Computed values

Crystal, Symmetry, Case, Functional, Volume [Å3/atom], expt.
RuMo, "P21/m, no. 11", -, r²SCAN, 15, -
Cs3SO4Br, P-43m, -, LDA, 28, -
orthorhombic strontium zirconium oxide, "Pnma, no. 62", -, r²SCAN, 14, volume = 13.79 Å³/atom (diffraction)
ScLiI4, "P2/m, no. 10", -, HSE06+D3, 35, -
Sr2YNbO6 (strontium yttrium niobate), "C2/m, no. 12", -, PBEsol, 14, "Sr2YNbO6 (P21/c): volume = 14.05 Å³/atom (293 K, diffraction)"
TlNiRhCd, "F-43m, no. 216", -, PBEsol, 16, -
Zn3MgO4, "P-4m2, no. 115", under biaxial strain of +2% in the (001) plane, rigid-ion Morse (force field), 12, -
Hf2Ti2O, P-3m1, -, PBEsol, 16, -
Mo2Zr2C3, "R-3m, no. 166", -, PET-OMat-S (machine-learned potential), 13, -
HgZnAgI5, "P1, no. 1", -, r²SCAN, 42, -
HfNi2Si2, I4/mmm, at 5 GPa, LDA, 13, -
In2Au2Sb, "P-3m1, no. 164", uniaxial strain ε = -4.5% along [11-20], LDA, 23, -
Au2Pt4Cd5Mg, "I4/mmm, no. 139", -, r2SCAN+SOC, 17, -
YSc3O, "Pm-3m, no. 221", external pressure of 0.5 GPa, r²SCAN, 20, -
Mg2Sr4SbAs3, "Cm, no. 8", -, PBEsol, 29, -
BiMgCaSrSb, "Cmc21, no. 36", -, r²SCAN, 32, -